Simulation summary

Bi3Pd12Zr (space group P4/mmm, tetragonal); r²SCAN; average QTAIM charge of Zr 1.83 e; average QTAIM charge of Pd -0.31 e; average QTAIM charge of Bi 0.62 e
BiPd6Zr (space group P4/mmm, tetragonal); r²SCAN; nearest-neighbour Pd–Pd distance 2.80 Å; shortest Zr–Pd bond length 2.80 Å; shortest Pd–Bi bond length 2.86 Å
wurtzite-stannite Cu2S4SnZn; r²SCAN; shear modulus G 31.8 GPa; elastic modulus (E) 83.8 GPa; Poisson's ratio (μ) 0.32; volumetric mass density 4.60 g/cm^3; bulk modulus 76.2 GPa; elastic anisotropy (universal index) 0.29; vs observed: Cu2S4SnZn (kesterite, I-4): density 4.56 g/cm³; Cu2S4SnZn (ordered kesterite, I-4): bulk modulus 74 GPa (300 K, high-pressure powder XRD)
Nb3N2 (space group R-3c); r²SCAN (remark: metallic, and in good metals electrons carry most of the heat); Wiedemann–Franz electronic thermal conductivity at 300 K 16 W m-1 K-1; B/G 2.22; longitudinal speed of sound 7.49 km/s; speed of sound (transverse waves) 3.98 km/s; Debye velocity 4.44 km/s; T_D 571 K; minimum phonon thermal conductivity 1.6 W m-1 K-1
Cd2Sn2AsP3 (space group C2); r²SCAN+rVV10; B/G 2.19; longitudinal speed of sound 4.54 km/s; speed of sound (transverse waves) 2.42 km/s; Debye velocity 2.70 km/s; T_D 272 K; minimum phonon thermal conductivity 0.60 W m-1 K-1
O8P2Rb2U (space group P-3, trigonal); r²SCAN+U; number of 3p electrons per phosphorus atom in filled states 1.0; P 3p-band center vs. VBM (occupied states) -6.49 eV; number of 2p electrons per oxygen atom in filled states 5.0; O 2p-band center vs. VBM (occupied states) -4.22 eV
Ca3NiZn3 (space group C2/m, monoclinic); r²SCAN; second-order elastic constant C11 53.1 GPa; second-order elastic constant C12 33.1 GPa; second-order elastic constant C13 27.9 GPa; second-order elastic constant C22 52.6 GPa; second-order elastic constant C23 39.9 GPa; second-order elastic constant C33 72.9 GPa
CaCrF5 (space group P21/c, monoclinic); r²SCAN+U; magnetic moment per atom 0.43 μ_B/atom
RbNaLiBr3 (space group C2/m); r²SCAN+rVV10; splitting of the top two valence bands 0.00 eV
Li4Se8Sn3 (space group R-3m, rhombohedral); r²SCAN; average QTAIM charge of Li 0.89 e; average QTAIM charge of Sn 1.43 e; average QTAIM charge of Se -0.98 e
BS3Tl (space group P21/c, monoclinic); r²SCAN; hole mass 11° off the a-axis 0.96 m₀; m_h* (∥ b) 2.1 m₀; hole effective mass m_h* at 11° from the (001) normal 2.9 m₀
AlZr4 (space group I4/m, tetragonal); r²SCAN; compression modulus 96 GPa